Crystal  Space group  System  measured  Method  Remark  Result
orthorhombic Al2ScN3  Immm, No. 71  -  -  SevenNet-l3i5 (machine-learned potential)  -  volume 9.5 Å³ per atom
trigonal ordered ZnS0.5Se0.5  P3m1, No. 156  (0001) biaxial strain, ε∥ = -4.5%, ε⊥ = 0  -  PBE+D3  -  mean electron mass 0.15 electron masses
cubic Ba4Se3O  Pm-3m, No. 221  -  -  HSE06@PBE  -  theoretical band gap 2.69 eV
tetragonal PbTiO3  P4mm  -0.5% biaxial strain in the (001) plane  unstrained PbTiO3 (P4mm): volume = 12.63 Å³/atom (diffraction)  GGA-PBE  -  volume 14.1 Å³ per atom
BN  P-6m2  -  BN (zinc blende, F-43m): bulk modulus = 395 GPa (single crystal, 295 K, x-ray diffraction in diamond anvil cell)  LDA  -  bulk modulus 150 GPa
monoclinic KH2PO3Te  Cm, No. 8  +2.4% strain along the [010] axis, no transverse cell relaxation  -  GGA-PBEsol  -  mean electron mass 0.57 electron masses
SnCSi2O8  C2  +3% biaxial strain in the (010) plane, other dimensions held  -  GGA-PBE  -  mean electron mass 0.73 electron masses
trigonal GaIn3Se2S2  P3m1, No. 156  -  -  PET-OMat-S+D3(BJ) (machine-learned potential)  without LO-TO splitting  top optical phonon 286 cm⁻¹
monoclinic ordered Si0.5Ge0.5  Cm, No. 8  (001) plane strained biaxially by -0.8%  -  GGA-PBE  -  volume 21.8 Å³ per atom
WSiO4  Pnna  -  -  GGA-PBEsol  -  volume 12.9 Å³ per atom
rhombohedral Sb  R-3m, No. 166  initial space group P21/m  -  MACE-MPA-0 (machine-learned potential)  doubtful: it includes the strain energy of another functional's geometry  energy relative to the Pm-3m structure -0.11 meV/atom
tetragonal TiHfSr2O6  P4/mmm, No. 123  +0.5% strain applied along the [100] axis  -  r²SCAN  -  volume 12.9 Å³ per atom
tetragonal ordered Al0.625Ga0.375N  P-4, No. 81  (100) plane strained biaxially by -1.2%  -  PBE+D4  -  theoretical band gap 3.30 eV
monoclinic HfSi3O8  P2, No. 3  -  -  GGA-PBE  -  volume 8.9 Å³ per atom
orthorhombic GeZrO4  Pban, No. 50  at the lattice parameters of HfZrO4  -  GGA-PBE  doubtful  hole mass (harmonic mean over directions) 1.389 m_e
hexagonal MoSeTe  P-6m2, No. 187  (0001) plane strained biaxially by -1%  -  PET-OMat-S+D3(BJ) (machine-learned potential)  -  energy relative to the unstrained cell 2.550 meV/atom; mean in-plane stress, positive in tension -1.924 GPa
monoclinic Bi3SbSe3Te3  Cm, No. 8  (001) plane strained biaxially by +1%  -  MACE-MPA-0 (machine-learned potential)  -  volume 33.7 Å³ per atom
monoclinic Fe2PbO4  Cc, No. 9  strained +0.75% in shear between [010] and [001]  -  GGA-PBE  -  theoretical smallest direct gap 1.534 eV
cubic VN  Fm-3m, No. 225  at a pressure of 9 GPa  -  GGA-PBEsol  -  density of states at the Fermi level 0.820 states/eV per atom; mean Fermi velocity 4.668 10⁵ m/s
tetragonal PbHf2SiO8  I-4m2, No. 119  -  -  revPBE  -  mean electron mass 0.59 electron masses
rhombohedral RuFe  R-3m, No. 166  -  -  MS2  not the ground state; doubtful: it includes the strain energy of another functional's geometry  energy relative to the P4/nmm structure 76.92 meV/atom
Pb2ZnTe3  I4/mmm  -  -  PET-MAD-S 1.6 (machine-learned potential)  -  lowest optical phonon at the zone centre (negative if imaginary) -108.2 cm⁻¹
NbCrSe4  -  freestanding sheet  -  r²SCAN  -  density of states within about 0.2 eV of the Fermi level 0.261 states/eV per atom; spin polarisation near the Fermi level -11.37 %; largest spin moment on one atom 2.602 μB
MgCdZnSe3  P3m1  -  -  GGA-PBEsol  -  mean electron mass 0.11 electron masses
hexagonal CuRb4AsBr3  P-6m2, No. 187  -  -  PET-OMat-S (machine-learned potential)  -  volume 43.8 Å³ per atom
rock-salt ScAs  Fm-3m  -  -  r²SCAN  -  density of states within about 0.2 eV of the Fermi level 0.108 states/eV per atom; shear modulus (Hill average) 60.25 GPa; Young's modulus (Hill average) 148.2 GPa; elastic constant C11 204.0 GPa; elastic constant C12 35.28 GPa; elastic constant C44 47.98 GPa
tetragonal TaAlO4  P-4m2, No. 115  at a pressure of 16 GPa  -  r²SCAN  doubtful  mean electron mass 0.88 electron masses
orthorhombic Al5Ag3  Amm2, No. 38  +0.75% strain applied along the [001] axis  -  GGA-PBEsol  doubtful  energy relative to the unstrained cell 0.271 meV/atom
orthorhombic CdCsI2Br  Fmmm, No. 69  -  -  LDA  doubtful  hole mass (harmonic mean over directions) 1.067 m_e
orthorhombic HgZnMg2STe3  Pmm2, No. 25  (001) plane strained biaxially by -0.5%  -  GGA-PBEsol  -  volume 29.2 Å³ per atom
ScGaAl2N4  Cm  -  -  GGA-PBEsol  -  density 4.018 g/cm³; mean distance to the nearest neighbour 1.922 Å; lattice constant a 11.74 Å; lattice constant b 3.221 Å; lattice constant c 5.584 Å; β of the conventional cell 118.4 °
Fe4AsP  P4mm  +2.4% biaxial strain in the (001) plane  -  GGA-PBEsol  -  volume 11.9 Å³ per atom